DFT results

- Mg3Be2N3F (P21/m): G₀W₀@r²SCAN calculated least direct gap by G0W0 with spin-orbit coupling 4.19 eV, calculated excess of the least direct gap over the band gap by G0W0 with spin-orbit coupling 0.00 eV
- YBiO₃ (R3̄, No. 148): DFT-HSE06 calculated least direct gap 4.95 eV, calculated band gap with spin-orbit coupling 4.34 eV, density 6.07 g/cm³, energy above competing phases 100 meV/atom [measured: YBiO3 (defective fluorite-type cubic, Fm-3m): smallest direct gap 3.6 eV (film, spectroscopic ellipsometry and optical transmission)]
- La2BiFe3O9 (P3c1): r²SCAN+U bulk modulus 155 GPa
- RhGa₆ (C2/c, No. 15): DFT-r2SCAN density 7.38 g/cm³, cohesive energy 3.44 eV/atom, states at Fermi level 0.273 per eV per atom
- MgZn₂O₃ (Immm, No. 71): DFT-r2SCAN volume 9.6 Å³/atom
- BaLaScZrO₆ (Pc, No. 7): DFT-HSE06 calculated least direct gap 5.07 eV, calculated band gap with spin-orbit coupling 5.06 eV
- SrZnOTe (P6₃mc, No. 186), carriers: holes: PBEsol, with HSE06's band energies acoustic phonons' share of the holes' resistance, to the nearest 5% 5 %, holes' density-of-states mass on HSE06's bands 0.59 mₑ
- La₂CuCdPO₂Se (P4/nmm, No. 129), temperature: 300: Boltzmann equation in PET-MAD, on a structure that the potential relaxed and DFT didn't share of the lattice thermal conductivity that is tunnelling between modes at 300 K by the Boltzmann equation in a learned potential 6.60 %, share of the heat-carrying phonons' scattering that is by four-phonon collisions at 300 K by the Boltzmann equation in a learned potential 12.8 %, free path beyond which half of the heat is carried at 300 K by the Boltzmann equation in a learned potential 6.5 nm, lattice thermal conductivity along a at 300 K by the Boltzmann equation in a learned potential 3.52 W/(m K), lattice thermal conductivity along b at 300 K by the Boltzmann equation in a learned potential 3.52 W/(m K), lattice thermal conductivity along c at 300 K by the Boltzmann equation in a learned potential 0.75 W/(m K)